Computed values

r2SCAN meta-GGA run on hexagonal rhenium diboride, at 1.5 GPa finished: average DOS within approximately ±0.2 eV of the Fermi level = 0.196 states/eV per atom, temperature of fusion (T_fus) = 2606 K; vs expt.: ReB2 (P63/mmc) at ambient pressure: melting point 2670 K (roughly, by thermal analysis)
GGA-PBEsol run on PdPtSi2 (space group P21/m), -1.5% uniaxial strain along [010], other dimensions held (remark: doubtful: the k-mesh, or the interpolation on it, may be too coarse) finished: average DOS within approximately ±0.2 eV of the Fermi level = 0.240 states/eV per atom
GGA-PBE run on tetragonal WGe2 (tungsten digermanide) (space group I4/mmm), on the lattice of WSi2 finished: average DOS within approximately ±0.2 eV of the Fermi level = 0.191 states/eV per atom, average Fermi velocity = 4.881 10⁵ m/s
GGA-PBE run on tetragonal SnGe (space group I-4m2) finished: average DOS within approximately ±0.2 eV of the Fermi level = 0.453 states/eV per atom, average Fermi velocity = 12.11 10⁵ m/s
GGA-PBEsol run on L12 TaIr3 (space group Pm-3m) finished: average DOS within approximately ±0.2 eV of the Fermi level = 0.368 states/eV per atom, average Fermi velocity = 5.990 10⁵ m/s
PBE+D4 run on tetragonal Ba2Bi (space group I4/mmm) finished: average DOS within approximately ±0.2 eV of the Fermi level = 0.648 states/eV per atom
GGA-PBE run on orthorhombic WMo (space group Cmmm) finished: average DOS within approximately ±0.2 eV of the Fermi level = 0.545 states/eV per atom
SCAN run on FeB-type YNi (space group Pnma), at 5 GPa finished: average DOS within approximately ±0.2 eV of the Fermi level = 0.663 states/eV per atom
rev-vdW-DF2 run on tetragonal AuZr2 (space group I4/mmm) finished: average DOS within approximately ±0.2 eV of the Fermi level = 0.545 states/eV per atom
r2SCAN meta-GGA run on Sn2SiTe4Se2, sheet finished: average DOS within approximately ±0.2 eV of the Fermi level = 0.213 states/eV per atom
GGA-PBEsol run on orthorhombic HfZrN2 (space group Pmmn), +2% biaxial strain in the (001) plane (remark: doubtful) finished: average DOS within approximately ±0.2 eV of the Fermi level = 0.282 states/eV per atom
GGA-PBE run on rhombohedral Ag2Nb2O3Se3 (space group R3), at 4 GPa finished: average DOS within approximately ±0.2 eV of the Fermi level = 0.417 states/eV per atom
GGA-PBEsol run on tetragonal Fe3Pt2Co3 (space group P-4m2), +0.5% biaxial strain in the (001) plane finished: average DOS within approximately ±0.2 eV of the Fermi level = 1.002 states/eV per atom, electron spin polarization in an energy window around E_F = -58.77 %, largest local magnetic moment (spin contribution) = 2.716 μB
GGA-PBE run on BaYAs (space group I4/mmm), +2% biaxial strain in the (110) plane finished: average DOS within approximately ±0.2 eV of the Fermi level = 1.055 states/eV per atom, strain-induced change in total energy = 8.247 meV atom⁻¹, average in-plane stress (σ_xx + σ_yy)/2 (tensile > 0) = 2.214 GPa
rev-vdW-DF2 run on rhombohedral Sc4C2Ge (space group R3m), on the lattice of In4C2Ge finished: average DOS within approximately ±0.2 eV of the Fermi level = 0.831 states/eV per atom
GGA-PBEsol run on tetragonal RuAg (space group P4/mmm) finished: average DOS within approximately ±0.2 eV of the Fermi level = 1.354 states/eV per atom, average Fermi velocity = 3.769 10⁵ m/s, electron spin polarization in an energy window around E_F = 3.66 %
GGA-PBEsol run on CsScBr2Cl (space group P4/mmm), +0.75% biaxial strain in the (110) plane finished: average DOS within approximately ±0.2 eV of the Fermi level = 0.531 states/eV per atom, strain-induced change in total energy = 0.535 meV atom⁻¹, average in-plane stress (σ_xx + σ_yy)/2 (tensile > 0) = 0.446 GPa
DFT-LDA run on cubic TiAl3N4 (space group P-43m) finished: average DOS within approximately ±0.2 eV of the Fermi level = 0.487 states/eV per atom, largest local magnetic moment (spin contribution) = 0.000 μB
DFT-LDA run on B2 silver fluoride, -2% biaxial strain in the (001) plane (remark: doubtful) finished: average DOS within approximately ±0.2 eV of the Fermi level = 0.147 states/eV per atom
GGA-PBEsol run on tetragonal Ru2PtNi (space group P4mm), +2.4% biaxial strain in the (001) plane finished: average DOS within approximately ±0.2 eV of the Fermi level = 1.293 states/eV per atom, average Fermi velocity = 3.536 10⁵ m/s, strain-induced change in total energy = 18.01 meV atom⁻¹, average in-plane stress (σ_xx + σ_yy)/2 (tensile > 0) = 8.966 GPa
vdW-DF-C09 run on Bi2RuVO6 (space group P4/mmm) finished: average DOS within approximately ±0.2 eV of the Fermi level = 0.620 states/eV per atom, electron spin polarization in an energy window around E_F = 52.60 %, largest local magnetic moment (spin contribution) = 0.901 μB
GGA-PBEsol run on cubic AgCuCoSn (space group F-43m) finished: average DOS within approximately ±0.2 eV of the Fermi level = 0.684 states/eV per atom, average Fermi velocity = 4.583 10⁵ m/s, electron spin polarization in an energy window around E_F = -31.70 %, largest local magnetic moment (spin contribution) = 0.635 μB
LDA (VWN) run on hexagonal HfV (space group P-6m2) finished: average DOS within approximately ±0.2 eV of the Fermi level = 1.541 states/eV per atom, average Fermi velocity = 2.273 10⁵ m/s, electron spin polarization in an energy window around E_F = 34.95 %, largest local magnetic moment (spin contribution) = 0.870 μB
SCAN run on hexagonal TaVN2 (space group P-6m2), at 3 GPa finished: average DOS within approximately ±0.2 eV of the Fermi level = 0.064 states/eV per atom